Simulation summary

| Formula | Symmetry | Case | Theory | Result | observed |
|---|---|---|---|---|---|
| CdZnIn4O8 | F-43m | - | DFT (PBEsol) | a-axis lattice constant 9.050 Å; ρ 6.856 g/cm3; mean nearest-neighbour (NN) spacing 2.122 Å | - |
| hexagonal Li3N | No. 191 | - | DFT (PBEsol) | a-axis lattice constant 3.609 Å; cell length c 3.849 Å; ρ 1.332 g/cm3; mean nearest-neighbour (NN) spacing 2.004 Å; d_min(N–first shell) 1.925 Å; longest N bond length in the first coordination shell 2.084 Å | a = 3.66, c = 3.89 Å (P6/mmm), density = 1.27 g/cm³ (hexagonal, 298 K) |
| In2AlPSb2 | C2/m | - | DFT (PBE) | a-axis lattice constant 6.146 Å; lattice constant b 5.877 Å; cell length c 17.78 Å; ρ 5.499 g/cm3; mean nearest-neighbour (NN) spacing 2.668 Å; β angle of the conventional unit cell 92.47 degrees | - |
| monoclinic ordered Mg0.25Cd0.25Zn0.5Te | No. 8 | (001) plane strained biaxially by -1.5% | DFT (r2SCAN) | a-axis lattice constant 14.55 Å; lattice constant b 4.377 Å; cell length c 7.866 Å; ρ 5.221 g/cm3; mean nearest-neighbour (NN) spacing 2.678 Å; d_min(Zn–first shell) 2.636 Å | - |
| open-framework Si (Si24) | Cmcm | - | DFT (PBE) | a-axis lattice constant 3.857 Å; lattice constant b 10.76 Å; cell length c 12.76 Å; ρ 2.113 g/cm3; mean nearest-neighbour (NN) spacing 2.356 Å; d_min(Si–first shell) 2.351 Å | a = 3.818, b = 10.692, c = 12.637 Å (powder X-ray diffraction, on the paper's own axes), density = 2.163 g/cm³ (Si24) |
| Al2B2N3P | P3m1 | - | PBE+D3(BJ) | a-axis lattice constant 2.646 Å; cell length c 14.96 Å; ρ 2.719 g/cm3; mean nearest-neighbour (NN) spacing 1.861 Å | - |
| monoclinic ordered LiGa0.5Al0.5O2 | No. 12 | (001) plane strained biaxially by +1% | DFT (PBE) | a-axis lattice constant 9.881 Å; lattice constant b 2.909 Å; cell length c 4.985 Å; ρ 4.115 g/cm3; mean nearest-neighbour (NN) spacing 1.986 Å; d_min(O–first shell) 1.932 Å | - |
| tetragonal TiMoCoAu | No. 99 | (001) plane strained biaxially by -1.6% | DFT (PBE) | a-axis lattice constant 3.116 Å; cell length c 6.119 Å; ρ 11.17 g/cm3; mean nearest-neighbour (NN) spacing 2.614 Å; d_min(Au–first shell) 2.735 Å; longest Au bond length in the first coordination shell 3.269 Å | - |
| hexagonal WSeTe | No. 187 | (0001) plane strained biaxially by +1% | rev-vdW-DF2 | a-axis lattice constant 3.449 Å; cell length c 13.55 Å; ρ 9.286 g/cm3; mean nearest-neighbour (NN) spacing 2.650 Å; d_min(Se–first shell) 2.577 Å; longest Se bond length in the first coordination shell 2.577 Å | - |
| B6P | R-3m | at 1.5 GPa | DFT (PBE) | a-axis lattice constant 5.979 Å; cell length c 11.82 Å; ρ 2.610 g/cm3; mean nearest-neighbour (NN) spacing 1.764 Å; d_min(B–first shell) 1.734 Å; longest B bond length in the first coordination shell 1.912 Å | B6P (rhombohedral, R-3m) at ambient pressure: a = 5.99, c = 11.84 Å; B6P (boron carbide type, R-3m) at ambient pressure: density = 2.599 g/cm³ (300 K, pycnometric) |
| cubic ordered Al0.75In0.25N | No. 221 | - | DFT (LDA) | a-axis lattice constant 4.224 Å; ρ 5.548 g/cm3; mean nearest-neighbour (NN) spacing 2.112 Å; d_min(In–first shell) 2.112 Å; longest In bond length in the first coordination shell 2.112 Å | - |
| CaSrFeBiO6 | F-43m | at 4 GPa | DFT (PBEsol) | a-axis lattice constant 7.980 Å; ρ 6.385 g/cm3; mean nearest-neighbour (NN) spacing 2.069 Å; average distance from the Ca site to its 12 nearest neighbors 2.826 Å | - |
| cubic ordered Si0.125Ge0.875 | No. 215 | (111) plane strained biaxially by +1.6% | DFT (PBEsol) | a-axis lattice constant 5.699 Å; ρ 4.816 g/cm3; mean nearest-neighbour (NN) spacing 2.446 Å; d_min(Ge–first shell) 2.423 Å; longest Ge bond length in the first coordination shell 2.483 Å; (111) out-of-plane strain -0.732 % | - |
| TiTa5Ru6 | P2/m | at 3 GPa | DFT (r2SCAN) | a-axis lattice constant 5.391 Å; lattice constant b 4.346 Å; cell length c 7.921 Å; ρ 14.02 g/cm3; mean nearest-neighbour (NN) spacing 2.633 Å; d_min(Ta–first shell) 2.618 Å | - |
| tetragonal Zr2Ag | No. 139 | - | DFT (PBE) | a-axis lattice constant 3.263 Å; cell length c 12.11 Å; ρ 7.477 g/cm3; mean nearest-neighbour (NN) spacing 3.040 Å; d_min(Ag–first shell) 3.040 Å; longest Ag bond length in the first coordination shell 3.263 Å | a = 3.246, c = 12.004 Å (MoSi2 type) |
| hexagonal ordered Mg0.5Zn0.5Se | No. 186 | - | DFT (LDA) | a-axis lattice constant 4.042 Å; cell length c 13.29 Å; ρ 4.373 g/cm3; mean nearest-neighbour (NN) spacing 2.448 Å; d_min(Se–first shell) 2.417 Å; longest Se bond length in the first coordination shell 2.554 Å | - |
| orthorhombic AuBiNb2O6 | No. 25 | (100) plane strained biaxially by -4.5% | DFT (PBEsol) | a-axis lattice constant 3.797 Å; lattice constant b 7.258 Å; cell length c 4.442 Å; ρ 9.330 g/cm3; mean nearest-neighbour (NN) spacing 2.040 Å; d_min(Au–first shell) 2.671 Å | - |
| monoclinic PtPd2NiSi4 | No. 6 | (001) plane strained biaxially by +1% | DFT (LDA) | a-axis lattice constant 5.477 Å; lattice constant b 3.497 Å; cell length c 5.775 Å; ρ 8.692 g/cm3; mean nearest-neighbour (NN) spacing 2.356 Å; d_min(Pd–first shell) 2.396 Å | - |
| Si3C2Ge | Imm2 | -1.5% biaxial strain in the (001) plane | DFT (PBEsol) | a-axis lattice constant 3.077 Å; lattice constant b 10.09 Å; cell length c 4.897 Å; ρ 3.950 g/cm3; mean nearest-neighbour (NN) spacing 1.969 Å; d_min(Ge–first shell) 2.337 Å | - |
| tetragonal BaSrRuO4 | No. 107 | (001) plane strained biaxially by -3% | DFT (PBEsol) | a-axis lattice constant 3.769 Å; cell length c 13.34 Å; ρ 6.839 g/cm3; mean nearest-neighbour (NN) spacing 2.151 Å; d_min(Sr–first shell) 2.614 Å; longest Sr bond length in the first coordination shell 2.669 Å | - |
| rhombohedral PbRe2O6 | No. 166 | ε_[0001] = +2.4%, uniaxial | DFT (PBE) | a-axis lattice constant 10.61 Å; cell length c 11.58 Å; ρ 8.944 g/cm3; mean nearest-neighbour (NN) spacing 2.006 Å; d_min(Re–first shell) 1.885 Å; longest Re bond length in the first coordination shell 2.072 Å | unstrained PbRe2O6 (rhombohedral phase I, R-3m): a = 10.37, c = 11.118 Å (300 K, hexagonal setting, powder XRD) |
| Sn3Ge2Si | P3m1 | - | DFT (PBE) | a-axis lattice constant 4.346 Å; cell length c 10.78 Å; ρ 4.986 g/cm3; mean nearest-neighbour (NN) spacing 2.600 Å | - |
| CdI2-type CoBr2 | - | ferromagnetic | rev-vdW-DF2 | a-axis lattice constant 3.686 Å; cell length c 6.051 Å; ρ 5.103 g/cm3; mean nearest-neighbour (NN) spacing 2.567 Å | CoBr2 (CdI2 type, P-3m1): a = 3.728 Å; CoBr2 (hexagonal, P-3m1): density = 4.91 g/cm³ (298 K) |
| hcp Mg | - | ε_[11-20] = +0.75%, uniaxial | DFT (PBEsol) | a-axis lattice constant 3.166 Å; cell length c 5.136 Å; ρ 1.796 g/cm3; mean nearest-neighbour (NN) spacing 3.155 Å; d_min(Mg–first shell) 3.155 Å; longest Mg bond length in the first coordination shell 3.204 Å | unstrained Mg (HCP, P63/mmc): density = 1.74 g/cm³ (298 K); unstrained Mg (hcp, P63/mmc): a = 3.21, c = 5.21 Å (298 K) |
| monoclinic ordered LiTa0.5Nb0.5O3 | No. 5 | (001) plane strained biaxially by -1.5% | DFT (PBE) | a-axis lattice constant 5.022 Å; lattice constant b 9.577 Å; cell length c 5.133 Å; ρ 5.275 g/cm3; mean nearest-neighbour (NN) spacing 1.988 Å; d_min(Nb–first shell) 1.957 Å | - |
| orthorhombic PtIrSi2 | No. 31 | (001) plane strained biaxially by -1% | DFT (PBEsol) | a-axis lattice constant 3.508 Å; lattice constant b 5.373 Å; cell length c 6.086 Å; ρ 12.84 g/cm3; mean nearest-neighbour (NN) spacing 2.400 Å; d_min(Pt–first shell) 2.397 Å | - |
| rhombohedral ordered AlP0.5As0.5 | No. 160 | (11-20) plane strained biaxially by -1.2% | DFT (PBEsol) | a-axis lattice constant 3.914 Å; cell length c 19.08 Å; ρ 3.114 g/cm3; mean nearest-neighbour (NN) spacing 2.375 Å; d_min(As–first shell) 2.416 Å; longest As bond length in the first coordination shell 2.437 Å | - |
| TaNbAsP | Imm2 | +1% uniaxial strain along [100] | DFT (PBE) | a-axis lattice constant 3.409 Å; lattice constant b 3.421 Å; cell length c 11.56 Å; ρ 9.357 g/cm3; mean nearest-neighbour (NN) spacing 2.568 Å; d_min(Ta–first shell) 2.574 Å | - |
| orthorhombic Pb2ZrGeO6 | No. 38 | (100) plane strained biaxially by -2.4% | DFT (PBEsol) | a-axis lattice constant 7.748 Å; lattice constant b 5.719 Å; cell length c 5.904 Å; ρ 8.559 g/cm3; mean nearest-neighbour (NN) spacing 1.996 Å; d_min(Pb–first shell) 2.446 Å | - |
| orthorhombic PtNiSi2 | No. 26 | ε_[010] = +1%, uniaxial | DFT (PBE) | a-axis lattice constant 3.460 Å; lattice constant b 5.913 Å; cell length c 5.399 Å; ρ 9.317 g/cm3; mean nearest-neighbour (NN) spacing 2.342 Å; d_min(Pt–first shell) 2.399 Å | - |
| YSc2N3 | P21/m | - | DFT (r2SCAN) | a-axis lattice constant 5.694 Å; lattice constant b 3.278 Å; cell length c 8.027 Å; ρ 4.896 g/cm3; mean nearest-neighbour (NN) spacing 2.260 Å; β angle of the conventional unit cell 90.00 degrees | - |
| rhombohedral ordered Cd0.5Zn0.5S | No. 160 | - | DFT (PBEsol) | a-axis lattice constant 3.941 Å; cell length c 19.56 Å; ρ 4.581 g/cm3; mean nearest-neighbour (NN) spacing 2.371 Å | - |